Debye temperature: calculated and measured

### Th7Fe3 (P63mc)
| source | value | notes |
|---|---|---|
| r2SCAN | 143 K | calculated |
| measured | 152 K | from the low-temperature heat capacity, on a polycrystal |

### CeCo4B4-type YRh4B4
| source | value | notes |
|---|---|---|
| r2SCAN | 504 K | calculated |
| measured | 505 K | calorimetric, low-temperature specific heat |

### 2H-NbSe2
| source | value | notes |
|---|---|---|
| r²SCAN+rVV10 | 245 K | calculated |
| measured | 224 K | layered hexagonal, single crystal, calorimetric, specific heat |
| measured | 210 K | - |

### monoclinic KLuW2O8
| source | value | notes |
|---|---|---|
| r2SCAN | 313 K | calculated |
| LAK | 312 K | calculated |
| LDA | 326 K | calculated |
| measured | 303 K | calorimetric, T^3 term of the low-temperature heat capacity |

### fcc Ni
| source | value | notes |
|---|---|---|
| LDA | 527.4 K | calculated |
| PBEsol | 517.5 K | calculated |
| PBE | 486 K | calculated |
| measured | 450 K | calorimetric, low-temperature limit |
| measured | 375 K | fcc, mean value |

### La3TiSb5 (P63/mcm)
| source | value | notes |
|---|---|---|
| r²SCAN+rVV10 | 249 K | calculated |
| measured | 223 K | calorimetric, relaxation calorimetry |

### cubic EuF2
| source | value | notes |
|---|---|---|
| r2SCAN | 297 K | calculated |
| measured | 287.4 K | fluorite, 300 K, from elastic constants, from room-temperature elastic constants, Hill average, ultrasonic pulse |
| measured | 243 K | CaF2 type, 298 K, diffraction, X-ray Debye-Waller factors |

### marcasite-type RuSb2 (Pnnm)
| source | value | notes |
|---|---|---|
| PBE | 352.1 K | calculated |
| PBE0 | 389 K | calculated |
| HSE06 | 386 K | calculated |
| measured | 359 K | single crystal, calorimetric, specific heat |

### UPS (P4/nmm)
| source | value | notes |
|---|---|---|
| r2SCAN | 324 K | calculated |
| SevenNet-l3i5 (machine-learned potential) | 308.5 K | calculated |
| PBEsol | 343.8 K | calculated |
| measured | 267 K | single crystal, calorimetric, low-temperature heat capacity |

### LaIr3Ga2 (P6/mmm)
| source | value | notes |
|---|---|---|
| r2SCAN | 332 K | calculated |
| measured | 331 K | hexagonal CeCo3B2-type, ceramic, calorimetric, relaxation heat capacity |

### w-BN (P63mc)
| source | value | notes |
|---|---|---|
| LDA | 1936 K | calculated |
| revPBE+D3(BJ) | 1936 K | calculated |
| PBEsol | 1905 K | calculated |
| measured | 1460 K | w-BN (wurtzite) |
| measured | 1400 K | wurtzite, 300 K |

### anorthite (CaAl2Si2O8) (P-1)
| source | value | notes |
|---|---|---|
| r2SCAN | 564 K | calculated |
| measured | 546 K | 298 K, from elastic constants |